1. Mg2Mn2SiGe [Imma, #74]: DFT-PBEsol (remark: not the ground state) net moment 0.59 μB per atom
2. Ca4N2ClI [R-3m, #166]: DFT (r2SCAN) lattice constant a 3.739 Å, lattice constant c 41.52 Å, density 3.475 g/cm³, mean distance to the nearest neighbour 2.636 Å
3. AlB2As2Sb [Imm2]: hybrid DFT (HSE06) density of states within about 0.2 eV of the Fermi level 0.047 states/eV per atom
4. Ag3NbS2TeSe [Cm, #8], (001) biaxial strain, ε∥ = +2%, ε⊥ = 0: DFT-PBEsol lowest optical phonon at the zone centre (negative if imaginary) 46.28 cm⁻¹, mean electronic relative permittivity 6.026, long-wavelength refractive index (mean over directions) 2.455
5. Zr2InN [P63/mmc], +2% biaxial strain in the (11-20) plane: DFT (r2SCAN) lattice constant a 3.331 Å, lattice constant c 15.20 Å, density 7.194 g/cm³, mean distance to the nearest neighbour 2.500 Å, shortest distance from Zr to its first shell of neighbours 2.275 Å, longest distance from Zr to its first shell of neighbours 2.314 Å [expt.: unstrained Zr2InN (MAX phase, P63/mmc): a = 3.27, c = 14.83 Å; unstrained Zr2InN (hexagonal, P63/mmc): density = 7.53 g/cm³ (X-ray density)]
6. CaPd3Ge [P4mm, #99]: PET-OMat-S (machine-learned potential) elastic constant C44 31.49 GPa, Poisson's ratio (Hill average) 0.344, longitudinal speed of sound in a polycrystal 4.256 km/s, transverse speed of sound in a polycrystal 2.078 km/s, elastic Debye temperature 259.9 K
7. CaYSi2 [Amm2, #38]: HSEsol density of states within about 0.2 eV of the Fermi level 0.441 states/eV per atom, mean Fermi velocity 4.248 10⁵ m/s
8. MgBi2O6 [P42/mnm, #136], (001) biaxial strain, ε = +0.5%: AM05 energy relative to the unstrained cell 0.286 meV/atom, mean in-plane stress, positive in tension 0.992 GPa
9. Ga7P2As3Sb2 [R3m]: PET-MAD-S 1.6 (machine-learned potential) volume 23.7 Å³ per atom
10. NbRuNiAl [I-4m2]: DFT (LDA) volume 13.5 Å³ per atom
11. D022 NbPd3 [I4/mmm, #139]: DFT-PBEsol volume 15.0 Å³ per atom [expt.: volume = 14.90 Å³/atom (diffraction)]
12. Y3GaAlN5 [I4mm]: PET-OMat-S (machine-learned potential) energy of formation -1.08 eV per atom
13. Mg2ScWO6 [R3]: hybrid DFT (HSE06) (remark: doubtful: the run may have ended in a false, metastable or unconverged electronic or spin state) calculated band gap 0.00 eV
14. Sr4Sn2TeSe5 [C2/m]: hybrid DFT (HSE06) mean electron mass 0.27 electron masses
15. Rh2CuAl3 [Cmmm]: DFT-PBEsol lowest optical phonon at the zone centre (negative if imaginary) 74.36 cm⁻¹
16. PtCoO2 [R-3m, #166], (10-10) biaxial strain, ε = +3%: PET-OMat-S (machine-learned potential) energy relative to the unstrained cell 26.20 meV/atom, mean in-plane stress, positive in tension 12.68 GPa
17. Sn2Si7C [R3m, #160], (0001) biaxial strain, ε∥ = +1.5%, ε⊥ = 0: DFT-PBEsol calculated band gap 0.00 eV
18. MgCaSe2 [R3m]: DFT-PBEsol energy of formation -1.43 eV per atom
19. TlMgRhI6 [P312, #149]: DFT-PBEsol bulk modulus 18 GPa
20. CsClF6 [R-3, #148], (0001) biaxial strain, ε = +1.6%: optB88-vdW volume 17.1 Å³ per atom
21. NiAu4Ag [P4/mmm, #123], sheared by +1.5% between the [100] and [001] axes: DFT (r2SCAN) density of states within about 0.2 eV of the Fermi level 0.444 states/eV per atom, energy relative to the unstrained cell 0.502 meV/atom, shear stress 0.691 GPa
22. Ta6CN5 [P-6m2, #187]: hybrid DFT (HSE06) volume 10.8 Å³ per atom
23. CoSnCl5F [P1], at 0.5 GPa: DFT (r2SCAN) largest spin moment on one atom 2.607 μB
24. TiAg2 [P6/mmm, #191]: PET-OMat-S (machine-learned potential) volume 17.2 Å³ per atom
25. Ca2Ta2O7 [Fd-3m], -4.5% uniaxial strain along [111]: r²SCAN+SOC volume 12.6 Å³ per atom [expt.: unstrained Ca2Ta2O7 (Fd-3m): volume = 12.67 Å³/atom (diffraction)]
26. Ga3AlP2Sb2 [Amm2, #38]: PET-OMat-S (machine-learned potential) (remark: without LO-TO splitting) top optical phonon 382 cm⁻¹
27. BaPd2Si [R-3m, #166]: hybrid DFT (HSE06) (remark: without LO-TO splitting) top optical phonon 271 cm⁻¹
28. MgZrIrIn [F-43m, #216]: DFT-PBEsol long-wavelength refractive index (mean over directions) 4.511, birefringence (extraordinary less ordinary index) 0.000
29. Ba2Au4ZnGaIn2 [C222, #21], (001) biaxial strain, ε = -1%: DFT (r2SCAN) (remark: without LO-TO splitting) top optical phonon 154 cm⁻¹
30. Al2PAs [C2/m, #12], constrained to the Ga2PAs lattice: DFT (r2SCAN) mean distance to the nearest neighbour 2.345 Å, mean distance from the Al site to its 4 nearest neighbours 2.444 Å
31. CdZnSeTe [P3m1]: Stillinger-Weber (force field) (remark: without LO-TO splitting) top optical phonon 305 cm⁻¹
32. CaLaNi2As2 [P-3m1, #164]: DFT-PBEsol resistivity at 300 K 19.9 μΩ cm